Simulation summary

Task: estimate the PET-MAD-S 1.6+D3(BJ) (machine-learned potential) result for Lu8O8H7F in R3m, No. 160 (at 20 GPa).
Answer: volume 10 Å³ per atom

Q: What does r2SCAN+rVV10 give for TaCuAl in Imma, No. 74?
A: The volume is 14 Å³ per atom.

Task: estimate the r²SCAN result for SrAg2GeS2Se2 in P1, No. 1 (P1 order with 56% unlike pairs).
Answer: volume 24 Å³ per atom

Task: estimate the PBEsol result for Tl2CrFCl3 in Immm, No. 71 (remark: doubtful: it relaxed to a cell whose proportions differ from the given one's by over 8%).
Answer: volume 23 Å³ per atom

Task: estimate the r²SCAN result for Ir5Pt3Ni2 in Cm, No. 8 (Cm order with 50% unlike pairs).
Answer: volume 14 Å³ per atom

Q: What does optB86b-vdW give for Ba2HfGeO6 in P4/mmm, No. 123?
A: The volume is 13 Å³ per atom.

Task: estimate the r2SCAN+D3(BJ)+SOC result for ScSiS3 in P-31m, No. 162.
Answer: volume 21 Å³ per atom

Q: What does r2SCAN+rVV10 give for V2MoS4Se2 in P3m1?
A: The volume is 19 Å³ per atom.

Task: estimate the r2SCAN+D3(BJ) result for C14H4S12 in P-1, No. 2 (at 2 GPa).
Answer: volume 14 Å³ per atom
As measured, C14H4S12 (P-1) at ambient pressure has a volume of 15.67 Å³/atom (292 K, diffraction).

Q: What does SevenNet-l3i5 (machine-learned potential) give for Pt3O4 in Pm-3n, No. 223?
A: The volume is 13 Å³ per atom.

Task: estimate the vdW-DF-cx result for SrWF6 in Fm-3m (started as I4/m).
Answer: volume 21 Å³ per atom

Q: What does r²SCAN give for KScHf2O6 in P4/mmm, No. 123 (at 6 GPa)?
A: The volume is 13 Å³ per atom.

Q: What does PBEsol give for Pb2STe in Fddd (I41/amd order) (remark: doubtful: it relaxed to a cell whose proportions differ from the given one's by over 8%)?
A: The volume is 30 Å³ per atom.

Q: What does r2SCAN+D3(BJ) give for H6SeSBr2 in R3m, No. 160 (+0.5% biaxial strain in the (0001) plane) (remark: doubtful: it relaxed to a cell whose proportions differ from the given one's by over 8%)?
A: The volume is 16 Å³ per atom.

Task: estimate the PBEsol result for ErP in Fm-3m (remark: not the ground state).
Answer: volume 21 Å³ per atom

Q: What does HSE06+D3 give for HgI in I4/mmm, No. 139?
A: The volume is 37 Å³ per atom.
In experiments on it, the volume is 35.39 Å³/atom (diffraction).

Task: estimate the PBEsol result for ordered NiGe1.5Si0.5 in Aem2, No. 39 (at 6 GPa).
Answer: volume 14 Å³ per atom

Task: estimate the PBEsol result for Mo2AlC MAX phase.
Answer: volume 13 Å³ per atom

Task: estimate the r²SCAN result for cubic CsFeO2 (remark: not the ground state).
Answer: volume 20 Å³ per atom

Task: estimate the r²SCAN result for Co2Ni3Al3 in P4/mmm.
Answer: volume 11 Å³ per atom

Q: What does PBEsol give for SrNiCl6 in R-3?
A: The volume is 23 Å³ per atom.

Q: What does HISS give for ordered MnSe0.5Te0.5 in P3m1, No. 156 (remark: not the ground state)?
A: The volume is 30 Å³ per atom.

Q: What does SevenNet-l3i5 (machine-learned potential) give for MnRuRhGa in R3m?
A: The volume is 14 Å³ per atom.

Task: estimate the PBEsol result for Ba2InGaO5 in Cm, No. 8 (+0.5% biaxial strain in the (001) plane).
Answer: volume 16 Å³ per atom

Task: estimate the PBEsol result for CoSn in Pm-3m, No. 221.
Answer: volume 15 Å³ per atom

Q: What does PET-OMat-S (machine-learned potential) give for BaHfAsPO8 in Cm, No. 8 (+1.6% biaxial strain in the (100) plane)?
A: The volume is 16 Å³ per atom.

Q: What does PBEsol give for Y4PtAl3 in Pmm2, No. 25 (-4.5% biaxial strain in the (010) plane)?
A: The volume is 22 Å³ per atom.

Q: What does r2SCAN+SOC give for ordered Hf0.5Ti0.5TaSi2 in Pmmm, No. 47?
A: The volume is 16 Å³ per atom.

Task: estimate the PET-MAD-S 1.6 (machine-learned potential) result for Ir3PtAl4 in P2/m, No. 10.
Answer: volume 14 Å³ per atom

Q: What does EAM (force field) give for MoPd4Ag in Pmmm, No. 47 (+1.2% biaxial strain in the (010) plane)?
A: The volume is 16 Å³ per atom.

Q: What does SevenNet-0 (machine-learned potential) give for NbNi2CoAl2 in Pmma?
A: The volume is 13 Å³ per atom.

Q: What does GFN1-xTB (tight binding) give for CoPtNi6Si8 in Pm, No. 6 (-3% biaxial strain in the (001) plane) (remark: doubtful: it relaxed to a cell whose proportions differ from the given one's by over 8%)?
A: The volume is 14 Å³ per atom.